{"compound": "Zr3Ge", "space_group": "No. 86", "method": "r2SCAN", "magnetic moment per atom [μB/atom]": 0.0}
{"compound": "(CO2)(TeF6)", "space_group": "No. 10", "system": "(110)-oriented surface", "method": "r2SCAN+rVV10", "E_vac − E_VBM [eV]": 9.3}
{"compound": "CaTi2O5", "space_group": "No. 63", "method": "r2SCAN", "shear elastic modulus [GPa]": 53.2, "elastic modulus [GPa]": 143}
{"compound": "GaSiTe", "space_group": "No. 166", "method": "r2SCAN+rVV10", "ΔHf [eV/atom]": -0.3}
{"compound": "HfSi2N4", "space_group": "P-3m1", "method": "HSE06", "theoretical minimum direct energy gap [eV]": 2.64, "theoretical band gap in the presence of spin-orbit coupling [eV]": 2.06}
{"compound": "La6N5F", "space_group": "P3112", "method": "r2SCAN", "magnetic moment per atom [μB/atom]": 0.0}
{"compound": "Sr2YNbO6", "space_group": "No. 14", "method": "r2SCAN", "volume [Å³ per atom]": 14, "lab value": "volume = 14.05 Å³/atom (293 K, diffraction)"}
{"compound": "Mn2Be6Si", "space_group": "No. 164", "method": "r2SCAN", "ΔHf [eV/atom]": -0.2}
{"compound": "YMgAlGeO6", "space_group": "C2/c", "method": "HSE06", "theoretical Eg [eV]": 5.5}
{"compound": "In8Ga6AlMoF32", "space_group": "No. 2", "method": "HSE06", "theoretical Eg [eV]": 3.4}
{"compound": "Ba3V2O8", "space_group": "No. 166", "system": "(0001)-oriented surface", "method": "G0W0 from r2SCAN, with the vacuum from r2SCAN", "ionisation energy of the most stable surface (G₀W₀) [eV]": 5.87, "electron affinity χ of the lowest-energy surface from G_0W_0 [eV]": -0.28}
{"compound": "B17N15", "space_group": "No. 160", "method": "HSE06", "volume [Å³ per atom]": 11}
{"compound": "Ni5Ir2Al5Si3", "space_group": "R3m", "method": "r2SCAN", "volume [Å³ per atom]": 13}
{"compound": "Hf2Ta4C5", "space_group": "No. 166", "method": "r2SCAN", "crystal density [g/cm3]": 13.99, "energy above the convex hull of competing phases [meV atom⁻¹]": 22, "energy of cohesion [eV/atom]": 8.36, "electronic density of states at the Fermi level N(EF) [per eV per atom]": 0.28}
{"compound": "Ni6GeP2", "space_group": "P-62c", "method": "LDA", "B0 [GPa]": 228}
{"compound": "Cr2Mn2SiB4", "space_group": "No. 71", "method": "r2SCAN", "ΔHf [eV/atom]": -0.4}